Formula, Symmetry, Case, Functional, Remark, Result, lab value
LiAg, P3m1, "+3% uniaxial deformation along [11-20], cell otherwise fixed", DFT-PBE, -, mean NN distance 2.775 Å; minimum first-shell coordination distance d_min of Ag 2.773 Å; longest Ag–neighbour distance in the first coordination sphere 3.022 Å, -
Li2InV, P63/mmc, P = 2 GPa, DFT (LDA), -, DOS within ~0.2 eV of EF 0.887 states/eV per atom; spin polarisation of the electronic states near the Fermi level 55.26 %; maximum local spin moment 2.218 Bohr magnetons, -
Li2HCl, R-3m, -, rev-vdW-DF2, -, calculated band-gap energy 4.16 eV, -
SrMg2N2, P4mm, under uniaxial strain of -0.5% in the [100] direction, DFT-PBEsol, -, electron effective mass m* 0.23 mₑ, -
2H-AlP, -, -, DFT-PBEsol, -, lattice parameter a 3.861 Å; lattice constant c 6.339 Å; density 2.352 g cm⁻³; mean NN distance 2.366 Å; minimum first-shell coordination distance d_min of Al 2.366 Å; longest Al–neighbour distance in the first coordination sphere 2.376 Å, AlP (F-43m): density = 2.42 g/cm³
SnSi2O6, C2, P = 8 GPa, GLLB-SC, -, electron effective mass m* 0.52 mₑ, -
rhombohedral InSe, -, under uniaxial strain of +0.75% in the [11-20] direction, PET-MAD-S 1.6+D3(BJ) (machine-learned potential), without LO-TO splitting, top zone-centre optical mode 232 cm^-1, "unstrained InSe (γ (3R), R3m): highest zone-centre phonon = 225 cm⁻¹ (single crystal, A1 nonpolar mode, Raman scattering)"
ZnV2O6, C2, P = 5 GPa, DFT-PBEsol, -, longest Zn–neighbour distance in the first coordination sphere 2.182 Å; change in cell volume -21.50 %, -
Ba2AlTaO6, Fm-3m, -, WC, -, calculated band-gap energy 3.54 eV, -
NbOI2, C2, "-3% uniaxial deformation along [001], cell otherwise fixed", r2SCAN+rVV10, without LO-TO splitting, top zone-centre optical mode 472 cm^-1, unstrained NbOI2 (C2): highest zone-centre phonon = 612 cm⁻¹ (Raman)
BaSrHfSnO6, F-43m, -, DFT-PBEsol, -, lattice parameter a 8.222 Å; density 7.387 g cm⁻³; mean NN distance 2.225 Å, -
CaPd2Si2, I4/mmm, P = 6 GPa, DFT-PBE, -, DOS within ~0.2 eV of EF 0.521 states/eV per atom, -
Y2PF3, Cmmm, -, DFT-r2SCAN, -, calculated band-gap energy 1.19 eV, -
Zr2TiVSi4, Pmm2, -, AM05, -, formation energy -0.61 eV/atom, -
cubic K2AgSbCl6, -, P = 2 GPa, PET-OMat-S (machine-learned potential), without LO-TO splitting, top zone-centre optical mode 298 cm^-1, -
InAl2Sb3, P3m1, -, DFT-HSE06, -, calculated band-gap energy 1.36 eV, -
ZrRu6Si6, P6/mmm, -, BLYP, -, DOS within ~0.4 eV of EF 0.930 states/eV per atom; maximum local spin moment 0.000 Bohr magnetons, -
SbAsNb2O8, P1, -, DFT-PBEsol, -, directionally averaged hole effective mass (harmonic mean) 1.015 mₑ, -
Ga3Al3N3As2P, P31m, -, DFT-r2SCAN, -, formation energy -0.41 eV/atom, -
Sc2GaN3, C2/m, -, DFT (LDA), -, calculated band-gap energy 0.43 eV, -
Cd2FeNiO5, Ima2, -, DFT-r2SCAN, -, maximum local spin moment 3.960 Bohr magnetons, -
Sc4In3N7, R-3m, (0001) in-plane biaxial strain of +1%, PET-OMAD-S (machine-learned potential), -, E_strained − E_unstrained 3.050 meV atom⁻¹; mean in-plane normal stress in the tension-positive convention 4.078 GPa, -
Ta2O5, Cmmm, -, DFT-r2SCAN, -, wavenumber of the lowest-lying optical phonon at the Brillouin zone centre (negative if imaginary) -34.33 cm^-1; ⟨ε∞⟩ 4.885; long-wavelength refractive index n∞ averaged over polarisation directions 2.210, "Ta2O5 (phase not stated): electronic permittivity = 4.8, refractive index = 2.24 (single crystal, at 514.5 nm)"
rhombohedral Al4C3, R-3m, -, DFT-PBEsol, -, volume 11.5 Å³ per atom, volume = 11.42 Å³/atom (diffraction)